DFT-r2SCAN gives Zr₂NaTe₃ (space group R3m, no. 160) a ΔE_f of -1.07 eV/atom.

r²SCAN+rVV10 predicts that Y3HgInBr12 (space group C2) has a ΔE_f of -1.71 eV/atom.

DFT-r2SCAN predicts that ThGa2 (space group P6/mmm) has a ΔE_f of -0.73 eV/atom. In the lab, ThGa2 (I41/amd) shows a formation enthalpy of -165.3 kJ/mol (298.15 K, high-temperature gallium solution calorimetry).

r²SCAN+rVV10 gives TaTi₂KS₆ (space group P3̄1m, no. 162) a ΔE_f of -1.51 eV/atom.

DFT-PBEsol gives Tl₂AuAs (space group P6₃/mmc, no. 194) a ΔE_f of -0.02 eV/atom.

r²SCAN+rVV10 gives CaNaP (space group Pnma, no. 62) a ΔE_f of -0.98 eV/atom.

DFT-r2SCAN predicts that FeCaLiN₂ (space group C2/m, no. 12) has a ΔE_f of -0.66 eV/atom.

DFT-r2SCAN predicts that AlCu₅ (space group P6̄2m, no. 189) has a ΔE_f of -0.14 eV/atom.

r²SCAN+rVV10 predicts that Cu₄TeS₃ (space group P3̄m1, no. 164) has a ΔE_f of -0.20 eV/atom.

DFT-PBEsol gives DyCaS₂ (space group Fd3̄m, no. 227) a ΔE_f of -2.16 eV/atom.

DFT-r2SCAN predicts that MnRbSb (space group P4/nmm, no. 129) has a ΔE_f of -0.53 eV/atom.

DFT-r2SCAN gives SnCu₂Cs₂S₄ (space group C2, no. 5) a ΔE_f of -0.82 eV/atom.